First-principles data

Formula & Symmetry & Case & Functional & Calculated VBM–CBM gap [eV] & lab value \\
\hline
LaRhSi$_{3}$ & I4mm, #107 & - & DFT-PBEsol & 0.00 & band gap = 0 eV (tI10 (BaNiSn3 type), a metal, no gap) \\
rock-salt tin antimonide & Fm-3m, #225 & -1% uniaxial strain along [111] & DFT (LDA) & 0.00 & unstrained SnSb (phase not stated): band gap = 0 eV (a metal, no gap) \\
rock-salt caesium iodide & - & +3% biaxial strain in the (111) plane, other dimensions held & DFT-PBE & 3.90 & unstrained CsI (Pm-3m): band gap = 6.37 eV \\
B2 ZnAu & Pm-3m & - & DFT-PBE & 0.00 & band gap = 0 eV (CsCl type, a metal, no gap) \\
cubic Sc2O3 & Ia-3 & - & DFT-PBEsol & 3.80 & optical gap = 5.65 eV (polycrystal, Tauc analysis of the UV absorption edge) \\
ordered WS$_{1.5}$Te$_{0.5}$ & P3m1, #156 & -2.4% uniaxial strain along [1-100] & DFT-HSE06 & 1.05 & - \\
SnBiSbTe$_{4}$ & - & 2D sheet & HSE06@PBE & 0.85 & - \\
ordered W$_{0.5}$Mo$_{0.5}$Se$_{2}$ & Pmma, #51 & -0.5% biaxial strain in the (001) plane & HSE06@PBE & 1.18 & W0.5Mo0.5Se2 (monolayer, P63/mmc): optical gap = 1.57 eV (monolayer, 300 K, photoluminescence) \\
ordered Sn$_{0.5}$Si$_{0.5}$C & P-4m2, #115 & +1% biaxial strain in the (100) plane & HSE06@PBE & 1.79 & - \\
CsSrBr3 & Pnma & -2.25% uniaxial strain along [010] & DFT-HSE06 & 5.94 & - \\
Bi2Sb2SeTe5 & Pm & - & HSE06@PBE & 0.83 & - \\
silicon dioxide (SiO$_{2}$) & P1, #1 & - & HSE06@PBE & 7.49 & SiO2 (phase not stated): band gap = 9.0 eV (300 K) \\
Pd$_{3}$AlPb$_{2}$Br$_{2}$ & Imm2, #44 & - & rev-vdW-DF2 & 0.00 & - \\
yttrium palladium borocarbide (YPd$_{2}$B$_{2}$C) & I4/mmm, #139 & - & AM05 & 0.00 & band gap = 0 eV (a metal, no gap) \\
Ca$_{2}$AlTaO$_{6}$ & I4/m, #87 & at 8 GPa & HSE06@PBE & 6.09 & - \\
ordered Cd$_{0.25}$Zn$_{0.75}$Te & P3m1, #156 & -2.4% biaxial strain in the (0001) plane & PBE0@PBE & 2.46 & - \\